Computed values

According to PBE+D3(BJ), a two-dimensional (2D) nanosheet of rhombohedral Se2 Sn1 Zn1 [R3m, #160] (2 layers) (remark: doubtful) has an electron affinity χ of 5.59 eV.
According to DFT-PBEsol, the (0001) surface of hexagonal WSi2 [P6222] (6.6 Å film) has a work function of 4.42 eV. When WSi2 (I4/mmm) is measured, the work function is 4.7 eV (300 K).
At the DFT (LDA) level, a two-dimensional (2D) nanosheet of 1T-HfS$_2$ [P$\bar{3}$m1, #164] (1 layer) shows an electron affinity χ of 5.43 eV.
At the DFT-PBE level, an orthorhombic Ge1 O8 Si3(010) slab [Cmmm, #65] (9.1 Å film) shows a surface energy per unit area of 1.05 J m-2.
According to DFT-PBEsol, a wurtzite BeO(10$\bar{1}$0) slab (4.7 Å film) has an ionisation energy of 6.95 eV.
At the DFT-HSE06 level, a neutral In vacancy (site 5 of 7) in In7GaN8 [P3m1] (48-atom cell) shows a net μ$_{spin}$ per cell of 3 μ_B and a maximum spin magnetic moment on a single atom of 0.543 μ_B.
According to PBE+D3(BJ), a hexagonal Lu$_2$O$_3$(0001) slab (17.2 Å film) (remark: doubtful: it includes the strain energy of another functional's geometry) has a surface energy per unit area of 1.03 J m-2.
According to DFT-PBE, tetragonal InTe [I4/mcm] has a mean atomic volume of 33.2 Å³ per atom. Experiment gives InTe (Fm-3m) a volume of 29.22 Å³/atom (diffraction).
At the PET-OMat-S (machine-learned potential) level, trigonal Mn1 Sb2 Si1 [P3m1, #156] shows a G$_H$ of 6.66 GPa, a VRH-averaged elastic modulus E of 18.78 GPa, an elastic constant C$_{11}$ of 36.41 GPa, an elastic constant C$_{12}$ of 23.33 GPa, an elastic constant C$_{13}$ of 40.31 GPa and an elastic constant C$_{33}$ of 100.4 GPa.
At the rev-vdW-DF2 level, Te-site I (next to 3 W) in hexagonal Ta1 Te4 W1 [P$\bar{6}$m2, #187] (25% I) shows a unit-cell parameter a of 3.619 Å, a length of lattice vector c of 13.77 Å, an avg. dopant–NN distance (3 neighbors) of 2.826 Å and an atomic volume change ΔΩ/Ω$_0$ of -0.644 %.
At the DFT-PBE level, monoclinic Al1 Ga1 In1 O6 Sc1 [Cm, #8] shows an InGaAl$_2$O$_6$–InGaSc$_2$O$_6$ mixing energy (Cm endmembers as reference) of 62.61 meV/atom.
According to PBE+D3(BJ), a two-dimensional (2D) nanosheet of monoclinic S4 Sn1 Zr1 [P2/m, #10] (1 layer) has a formation energy from the elements of -0.97 eV/atom.